DFT results

When CsCl-type MgLa (uniaxial ε_[001] = +2%, ε⊥ = 0) is calculated with r2SCAN (remark: without LO-TO splitting), the ω_max(Γ) is 195 cm^-1.

We ran PBEsol on ZnIn2 in Fm-3m (remark: without LO-TO splitting) and found that its ω_max(Γ) is 138 cm^-1.

We ran PBEsol on SrZnPF in P4/nmm and found that its calculated density is 4.758 g/cc, its mean nearest-neighbour distance is 2.460 Å, its unit cell dimension a is 3.986 Å, its cell length c is 8.917 Å and its mean distance between the phosphorus site and the 4 closest atoms is 2.466 Å. In the lab, it shows a = 4.032 Å.

When KInTe2 in I4/mcm (same cell size and shape as TlInTe2) is calculated with LDA, the effective mass of electrons is 0.23 m_0.

We ran PBEsol on D022 titanium trialuminide (+1.6% [001] uniaxial strain) and found that its cell volume per atom is 15.7 A^3/atom.

We ran PET-MAD-S 1.6 (machine-learned potential) on alpha-magnesium antimonide (under 2 GPa) and found that its average κL at 300 K is 2.107 W m-1 K-1, its phonon thermal conductivity perpendicular to the c-axis at 300 K is 1.937 W m-1 K-1, its c-axis κ_lat at 300 K is 2.449 W m-1 K-1 and its direction-averaged lattice contribution to the thermal conductivity at 300 K with every element isotopically pure is 2.126 W m-1 K-1. Experimentally, Mg3Sb2 (P-3m1) has a thermal conductivity of 1.4 W/(m K) (300 K, lattice part, undoped p-type, approximate). Experimentally, Mg3Sb2 (P-3m1) at ambient pressure has a thermal conductivity of 2.08 W/(m K) (295 K) and a thermal conductivity of 1.55 W/(m K) (single crystal, in the basal plane, steady state below 300 K).

When YAlN2 in P3m1 is calculated with LDA, the lowest zone-centre optic mode frequency (negative when imaginary) is 171.3 cm^-1, the mean electronic dielectric constant ε∞ is 6.226, the static refractive index n(0) averaged over directions is 2.495 and the extraordinary minus ordinary refractive index is -0.143.

When B2AlN3 in I-4m2 is calculated with PBEsol, the elastic Debye temperature θD is 1362 K.

We ran optB88-vdW on A15 V3Pt in Pm-3n and found that its density of states within about 0.2 eV of the Fermi energy is 1.354 states/eV per atom.

When MgIn2GeN4 in I-4 is calculated with PBEsol (remark: doubtful), the static dielectric constant κ is 11.7.

We ran PBE on Ti2CuAg in P4/mmm and found that its density of states within about 0.2 eV of the Fermi energy is 1.351 states/eV per atom.

We ran MEAM (force field) on fcc Ca in Fm-3m (at 6 GPa) and found that its cell volume per atom is 35.4 A^3/atom. Measurements on Ca (Fm-3m) at ambient pressure find a volume of 43.93 Å³/atom (298 K, diffraction).